Simulation summary

compound, symmetry, system, functional, atomic volume [Å³/atom], measured
potassium auride, "Pm-3m, cubic", -, r2SCAN, 30.2, -
Hf6Cu7Zn16, "Fm-3m, cubic", -, r2SCAN, 14.6, -
Li3Ni4Si2, "P-3m1, trigonal", -, r2SCAN, 10.7, -
TlPd2Se3, "P-3m1, trigonal", -, r²SCAN+rVV10, 22.5, -
fluorite-type scandium dihydride, "Fm-3m, cubic", no spin, r2SCAN, 9.0, ScH2 (Fm-3m): volume 9.12 Å³/atom (diffraction)
CrCd16Sn15As24P8, P1, -, r²SCAN+rVV10, 27.0, -
Ce3O2Se3, I4/mmm, -, r2SCAN, 22.7, -
MgCdSn2As4, "I-4, tetragonal", -, r²SCAN+rVV10, 27.6, -
Ga2AlAsTe3, "Cc, monoclinic", -, r²SCAN+rVV10, 28.5, -
Sc4AsSe3, "Pmmm, orthorhombic", -, r²SCAN+rVV10, 20.2, -
Sc5AsSe4, "I4/m, tetragonal", -, r2SCAN, 20.4, -
HfAgGa, "P-6m2, hexagonal", -, r2SCAN, 17.8, -
SrCa(CO3)2, Pmc21, -, r2SCAN, 12.3, volume 12.24 Å³/atom (diffraction)
TlCuTe, P21/m, -, r²SCAN+rVV10, 25.6, -
In3AlP4, "I-42m, tetragonal", -, r²SCAN+rVV10, 24.1, -
ScBC, "P6_3/mmc, hexagonal", -, r2SCAN, 8.9, -